[HSE] Ru1 Se1 Te1 (P2₁3, #198): theoretical minimum direct band gap = 1.34 eV
[HSE] Bi1 Cl2 Dy1 O2 (Pmma, #51) (remark: 4f levels left out): theoretical minimum direct band gap = 5.42 eV
[HSE] Ga5 K1 P6 Sn1 (R3m, #160): theoretical minimum direct band gap = 1.21 eV, density = 3.96 g/cm³, decomposition energy ΔE_d (compound minus competing phases) = 25 meV per atom
[HSE] body-centered tetragonal ZnO: theoretical minimum direct band gap = 2.53 eV [measured: ZnO (P63mc): band gap = 3.2 eV (bulk)]
[HSE] F3 Hf1 Li5 O12 Ta6 (P-6c2, #188): theoretical minimum direct band gap = 1.71 eV
[r2SCANh] Ga2 P4 Sn1 Zn1 (I-4, #82): theoretical minimum direct band gap = 1.97 eV, theoretical E_g (with SOC) = 1.83 eV, density = 4.36 g/cm³, decomposition energy ΔE_d (compound minus competing phases) = 4 meV per atom
[HSE] Mg2SbN3 (Imm2): theoretical minimum direct band gap = 2.16 eV, theoretical E_g (with SOC) = 2.04 eV
[HSE] S1 Te8 (C2, #5): theoretical minimum direct band gap = 0.86 eV
[HSE] perovskite CaHfO₃: theoretical minimum direct band gap = 6.15 eV
[HSE] La3 O13 Pb1 Si3 Tb1 (P6₃, #173) (remark: 4f levels left out): theoretical minimum direct band gap = 6.07 eV
[HSE] Cu2 Hg1 Si2 Te8 Zn2 (P-4, #81): theoretical minimum direct band gap = 1.39 eV, density = 5.83 g/cm³, decomposition energy ΔE_d (compound minus competing phases) = 20 meV per atom
[HSE] Cs2 N4 O3 (P-42₁m, #113): theoretical minimum direct band gap = 3.86 eV, theoretical E_g (with SOC) = 3.74 eV
[r2SCAN+D4] BiHgSbS4 (C2/m): theoretical minimum direct band gap = 1.33 eV
[r2SCANh] Cd1 Te2 Tl2 (Ibam, #72): theoretical minimum direct band gap = 1.81 eV, theoretical E_g (with SOC) = 1.48 eV, density = 7.10 g/cm³, decomposition energy ΔE_d (compound minus competing phases) = 35 meV per atom
[r2SCANh] F11 La8 N7 (C2/m, #12): theoretical minimum direct band gap = 3.20 eV, theoretical E_g (with SOC) = 3.19 eV, density = 5.45 g/cm³, decomposition energy ΔE_d (compound minus competing phases) = 61 meV per atom
[HSE06+D3] S5 Sn3 (R3m, #160): theoretical minimum direct band gap = 1.95 eV, density = 4.69 g/cm³, decomposition energy ΔE_d (compound minus competing phases) = 47 meV per atom
[HSE] Ca1 O4 Sr1 (C2, #5): theoretical minimum direct band gap = 5.33 eV
[PBE0] Ac1 Ga1 O6 Sr1 Ti1 (P4/nmm, #129): theoretical minimum direct band gap = 5.68 eV, theoretical E_g (with SOC) = 5.67 eV, density = 7.29 g/cm³, decomposition energy ΔE_d (compound minus competing phases) = 3 meV per atom
[HSE] Cd3 Hg1 S4 (P-43m, #215): theoretical minimum direct band gap = 1.66 eV, theoretical E_g (with SOC) = 1.65 eV
[HSE] brookite TiO2 (Pbca): theoretical minimum direct band gap = 3.87 eV [measured: band gap = 3.2 eV (brookite)]
[HSE] Mg2ZnSbAs (P3m1): theoretical minimum direct band gap = 1.15 eV
[HSE] B1 Cu1 S2 (R3c, #161): theoretical minimum direct band gap = 2.34 eV [measured: B1 Cu1 S2 (I-42d): optical gap = 3.61 eV (at an unstated temperature, by diffuse reflectance, on a powder)]
[HSEsol] As6 Ba3 Cd5 Mg1 (I-4m2, #119): theoretical minimum direct band gap = 0.44 eV, theoretical E_g (with SOC) = 0.39 eV, density = 6.30 g/cm³, decomposition energy ΔE_d (compound minus competing phases) = 56 meV per atom
[HSE] NaSmCoTaO6 (Pmn21) (remark: 4f levels left out): theoretical minimum direct band gap = 3.31 eV